zircon lutetium orthovanadate | r2SCAN | theoretical band gap: 3.3 eV [experiment: band gap = 3.79 eV (normal-incidence reflectance maximum)]
NaSc2BiO6 (R3) | r2SCAN+D3(BJ)-ATM | electron effective mass: 0.74 m_e
CuAl2-type AgIn2, ε_biax = -1% in the (001) plane | TASK | density of states within about 0.2 eV of the Fermi level: 0.341 states/eV per atom
Zr2O (P-3m1) | PBEsol | volume: 16 Å³/atom
In3GaP3Sb (Pmm2) | PBEsol (remark: without LO-TO splitting) | highest zone-center phonon: 331 cm-1
HfZrNi4B4 (Cmmm) | vdW-DF | density of states within about 0.4 eV of the Fermi level: 0.561 states/eV per atom
BaCa4Te5 (C2/m) | r2SCAN | volume: 35 Å³/atom
CaOs2As2 (I4/mmm) | PET-OMat-S (machine-learned potential) (remark: without LO-TO splitting) | highest zone-center phonon: 254 cm-1